Computed values

RPBE predicts that the (001) face of orthorhombic Mo2WSi6 (space group C222) (19.9 Å thick) has a calculated E_gap of 0.00 eV.

HSE03 gives a (0001)-oriented film of Sc2O3 (~7 Å thick, outermost O replaced by Se) a calculated E_gap of 0.00 eV.

PW91 predicts that a (101)-oriented film of Fe2LaP2 (slab thickness of about 7 Å, surface indexed in the ordered cell) (remark: doubtful) has a calculated E_gap of 0.00 eV.

LDA predicts that zinc-blende GaP (space group F-43m) has a calculated E_gap of 1.47 eV. In experiments on it, the band gap is 2.26 eV (300 K).

LDA gives a (110)-oriented film of TiO2 (~10 Å thick, outermost O replaced by S) a calculated E_gap of 0.00 eV.

HSE06@PBE gives beta-Ge3N4 (space group P6_3/m) a calculated E_gap of 3.30 eV.

PBEsol gives tetragonal Cd5S3Se2 (space group I-4m2) a calculated E_gap of 0.71 eV.

HSE06@PBE gives the (001) face of cubic ZrOS (11.5 Å thick) a calculated E_gap of 3.24 eV.